According to r2SCAN+U+rVV10, rubidium silver iron chloride (Rb₂AgFeCl₆) [I4/m] has an atomic volume of 25.5 Å3/atom. According to PBE+U, iron vanadium oxide (Fe₃VO₆) [R3̄] has an atomic volume of 10.4 Å3/atom. According to DFT (r2SCAN), TlAgSe [P63/mmc] has an atomic volume of 26.5 Å3/atom. Experiment gives TlAgSe (Pnma) a volume of 25.11 Å³/atom (diffraction). According to DFT-PBE, cubic Br₆Rb₂Te has an atomic volume of 38.0 Å3/atom. At the DFT (r2SCAN) level, yttrium rhodium germanide (Y₂Rh₃Ge) [P6₃/mmc] shows an atomic volume of 17.6 Å3/atom. At the DFT-PBE level, Re₆PdAl₃ intermetallic [P4/mmm] shows an atomic volume of 14.7 Å3/atom. At the r2SCAN+rVV10 level, thallium iron chloride (TlFeCl₆) [R3̄] shows an atomic volume of 23.2 Å3/atom. At the DFT-PBE level, KYSn [Pnma] (no spin) shows an atomic volume of 35.9 Å3/atom. At the DFT-PBE level, ramsdellite MnO2 [Pnma] shows an atomic volume of 10.2 Å3/atom. Measurements on it find a volume of 9.85 Å³/atom (diffraction). At the DFT (r2SCAN) level, thorium tin nitride (Th₃Sn₂N) [P4/mbm] shows an atomic volume of 25.8 Å3/atom. According to r2SCAN+rVV10, B₃CsO₅ [P2₁2₁2₁] has an atomic volume of 13.0 Å3/atom. As measured, B3CsO5 (P212121) has a volume of 13.35 Å³/atom (diffraction). According to DFT (r2SCAN), rubidium niobium oxide (RbNbO₃) [Pbcm] has an atomic volume of 18.4 Å3/atom. In experiments on RbNbO3 (P-1), the volume is 17.27 Å³/atom (diffraction).